DFT results

DFT-r2SCAN run on BaSi₆ON₈ (Imm2) finished: net moment = 0.00 μB per atom
r²SCAN+rVV10 run on ordered Hg₀.₇₅Cd₀.₂₅ (P6₃/mmc) finished: share of sunlight that a flat surface absorbs = 18 %, plasmonic quality −ε1/ε2 at 633 nm = 1.72, reflectance at 633 nm = 76 %
DFT-PBEsol run on YbBi₂ (Cmcm) finished: product of λ and the phonons' mean square energy = 21 meV², logarithmic mean energy of the phonons that couple = 7.2 meV
r²SCAN+rVV10 run on NaTlO (C2/m) finished: density = 7.32 g/cm³, energy above competing phases = -26 meV/atom, cohesive energy = 3.21 eV/atom
PBEsol, harmonic run on Mo₃Al₂Si₄ (C222) finished: lowest optical phonon at Γ (negative if imaginary) by PBEsol = 137 cm⁻¹, highest phonon at Γ without the LO shift by PBEsol = 428 cm⁻¹, lowest phonon among the waves that double the cell (negative if imaginary) by PBEsol = 85 cm⁻¹, most imaginary phonon (negative, or 0 if there is none) by PBEsol = 0 cm⁻¹, top of the phonon spectrum by PBEsol = 446 cm⁻¹, mean phonon frequency by PBEsol = 279 cm⁻¹
DFT-HSE06 run on NaMg₂TcN₄ (Pmn2₁) finished: calculated band gap = 3.08 eV
DFT-r2SCAN run on CuIn₂Te₃Br (P1) finished: least direct gap in r2SCAN, from whose bands the model starts = 1.10 eV
r²SCAN+rVV10 run on Mg2Cu (Pnma) finished: volume = 17.3 Å³ per atom [measured: Mg2Cu (Fddd): volume 18.22 Å³/atom (diffraction)]
DFT-r2SCAN run on ordered YTe₀.₅Se₁.₅ (Imm2) finished: energy of formation = -1.72 eV per atom
derived from perturbation theory for the dielectric response (r²SCAN) run on SbBO3 (Pc) finished: birefringence within the layers = 0.092
DFT-r2SCAN run on KIrS₂ (R-3m) finished: electronic permittivity = 7.84, lowest optical vibration at Γ = 110 cm⁻¹, highest vibration at Γ, with the longitudinal shift = 347 cm⁻¹, lowest polar vibration = 110 cm⁻¹, static birefringence = 0.58
DFT-HSE06 run on PbCdF₆ (R-3) finished: calculated band gap = 4.28 eV
HSE06, on the structure from r²SCAN+rVV10 run on sodium tetrafluoroaluminate (Cmcm) finished: electronic permittivity in HSE06 = 1.81
DFT-r2SCAN run on Ca₂LaH₇ (P3m1) finished: density = 3.00 g/cm³, cohesive energy = 3.10 eV/atom
DFT-r2SCAN run on ZrP2O6 (R-3) finished: energy of formation = -2.77 eV per atom
DFT-r2SCAN run on Pt₂InSb (P-6m2) finished: resistivity at 300 K of a square wire 8 nm wide in r2SCAN = 16.4 μΩ cm